DFT results

At the DFT (PBEsol) level, KTaO3 (Pm-3m) (-3.6% biaxial strain in the (001) plane) shows a calculated electronic band gap of 2.14 eV. Experimentally, unstrained KTaO3 (Pm-3m) has a band gap of 3.55 eV (295 K, spectroscopic ellipsometry).
According to PET-MAD-S 1.6 (machine-learned potential), TiAgAl2 (P4/mmm) has an atomic volume of 16.1 Å³/atom.
According to PET-MAD-S 1.6 (machine-learned potential), NbWC (P4/nmm) has a lowest zone-centre optic mode frequency (negative when imaginary) of 107.0 cm-1.
At the r2SCAN meta-GGA level, γ-VH2 (Fm-3m) shows a density of states within about 0.2 eV of the Fermi energy of 0.460 states/eV per atom, an average band velocity magnitude at EF of 3.539 10⁵ m/s, a Drude ħω_p (rms average over x, y and z) of 5.147 eV and a mean ρ0 × λ over crystal directions of 7.080 10⁻¹⁶ Ω m².